First-principles data

Ni₆FeGe in P4/mmm
functional: SCAN
electronic density of states near the Fermi level (within about 0.2 eV): 0.558 states/eV per atom
near-EF spin polarization: -51.53 %
largest local magnetic moment (spin contribution): 3.207 μB

C₄H₆I₂N₂Zn in Cmcm, at 0.5 gigapascals
functional: sX-LDA
calculated band gap Eg: 4.61 eV

Cu₄NiCo₅ in P3m1
functional: SevenNet-0 (machine-learned potential)
Hill-averaged shear modulus GH: 47.21 GPa
Young's modulus (Voigt–Reuss–Hill average): 129.4 GPa
elastic tensor component C11: 254.0 GPa
elastic tensor component C12: 160.8 GPa
elastic tensor component C13: 103.3 GPa
elastic tensor component C33: 263.9 GPa

dihafnium silicide in I4/mcm, uniaxial [100] strain of -1.5%
functional: WC
calculated band gap Eg: 0.00 eV

YLa₃Ba₃O₉ in R3
functional: HSE12
calculated minimum direct energy gap: 4.931 eV

W2O5 in C2/c, -1% biaxial strain in the (001) plane
functional: HSE06
cell volume per atom: 11.5 A^3/atom

CrIr3 in Pm-3m
functional: r2SCAN+SOC
net magnetic moment μ: 0.36 μ_B/atom

Zr₂GeP₃ in P4̄m2
functional: PBEsol
cell volume per atom: 16.8 A^3/atom

manganese(II) niobate in P4₂/mnm, lattice fixed to that of CuNb₂O₆
functional: r2SCAN
largest local magnetic moment (spin contribution): 4.197 μB

yttrium platinum borocarbide in I4/mmm, uniaxial [001] strain of -2%
functional: HISS+SOC
electronic density of states near the Fermi level (within about 0.2 eV): 0.244 states/eV per atom

TlSe-type GaInSe₂ in I4/mcm, initial space group P4/ncc
functional: MACE-MPA-0 (machine-learned potential)
E − E(I4/mcm): -11.62 meV per atom

TiNaCs₂Cl₆ in Fm3̄m, at 3 gigapascals
functional: r2SCAN
unit cell dimension a: 10.07 Å
theoretical density: 3.568 g/cm³
nearest-neighbor distance averaged over all atoms: 2.656 Å
distance from titanium to the closest atom in its first coordination shell: 2.399 Å
longest Ti bond length in the first coordination shell: 2.399 Å
change in cell volume: -9.176 %
lab value: TiNaCs2Cl6 (Fm-3m) at ambient pressure: a = 10.394 Å (X-ray powder diffraction)

Hf4MnCu in P4/mmm, -1% uniaxial strain along [100]
functional: PET-OMat-S (machine-learned potential)
cell volume per atom: 18.2 A^3/atom

Al₃NiTi₂ in R3̄m, lattice fixed to that of Hf₂NiAl₃
functional: HSE06
vt (polycrystal): 4.239 km/s
Debye characteristic temperature from elastic data: 549.3 K

Sb₃Ga₃N₅As in P3m1
functional: PBEsol
cell volume per atom: 17.3 A^3/atom

In₃NiCo₂ in P4/mmm
functional: LDA
remark: doubtful: it includes the strain energy of another functional's geometry
formation energy from the elements: 0.06 eV per atom

SnHf₂S₄Se₂ in P3̄m1
functional: rev-vdW-DF2
formation energy from the elements: -1.25 eV per atom

VRb₂FrTe₄ in I4̄2m
functional: DSH
calculated minimum direct energy gap: 2.547 eV

BiAu₂Sr₂ in Immm
functional: r2SCAN+SOC
cell volume per atom: 28.5 A^3/atom

t-hafnium(IV) oxide
functional: PBEsol
remark: doubtful
reciprocal of the direction-averaged inverse hole effective mass: 1.371 m0

AlCuPt₂ in P2/m
functional: MACE-MPA-0 (machine-learned potential)
cell volume per atom: 14.5 A^3/atom

TiBi2 in Pnma, on the lattice of HfBi2
functional: r2SCAN
electronic density of states near the Fermi level (within about 0.4 eV): 0.647 states/eV per atom

AlIn₅YN₇ in R3m, (0001) in-plane biaxial strain of +2%, no out-of-plane cell relaxation
functional: r2SCAN
nearest-neighbor distance averaged over all atoms: 2.327 Å
distance from nitrogen to the closest atom in its first coordination shell: 2.216 Å
longest N bond length in the first coordination shell: 2.383 Å

C4H8N2O2Se in P-1, -3% uniaxial strain along [010]
functional: LDA
remark: doubtful
electron effective mass: 3.48 m0

Al₂In in P3̄m1, (0001) in-plane biaxial strain of -3%, no out-of-plane cell relaxation
functional: vdW-DF-cx
electronic density of states near the Fermi level (within about 0.2 eV): 0.405 states/eV per atom
Fermi velocity averaged over the Fermi surface: 12.85 10⁵ m/s

Rh3Ni7 in C2/m
functional: PBEsol
electronic density of states near the Fermi level (within about 0.2 eV): 1.701 states/eV per atom
near-EF spin polarization: -34.02 %
largest local magnetic moment (spin contribution): 0.644 μB

Zn₄CdS₂Se₃ in Imm2, (100) plane strained biaxially by -1%
functional: PBEsol+D3(BJ)
cell volume per atom: 21.2 A^3/atom

VNbBr₆ in Fm3̄m, at 2 gigapascals
functional: r2SCAN
unit cell dimension a: 10.19 Å
theoretical density: 3.917 g/cm³
nearest-neighbor distance averaged over all atoms: 2.536 Å
distance from vanadium to the closest atom in its first coordination shell: 2.560 Å
longest V bond length in the first coordination shell: 2.560 Å
change in cell volume: -4.978 %

Cu2Sb-type manganese aluminum germanide in P4/nmm
functional: HSE06
calculated band gap Eg: 0.00 eV
lab value: band gap = 0 eV (metallic, no gap)

Mg4LaAl3 in P4/mmm
functional: MS1
formation energy from the elements: -0.14 eV per atom

SnSiO₃ in Cmcm
functional: r2SCAN
theoretical density: 5.516 g/cm³
nearest-neighbor distance averaged over all atoms: 1.875 Å
unit cell dimension a: 2.745 Å
unit-cell edge length b: 12.21 Å
length of lattice vector c: 6.995 Å
⟨dNN⟩ (Sn site, 8-fold coordination): 2.600 Å

Zn₂SSe in Cm, uniaxial [100] strain of +1%
functional: r2SCAN
longest S bond length in the first coordination shell: 2.369 Å
mean transverse strain ε_trans: -0.293 %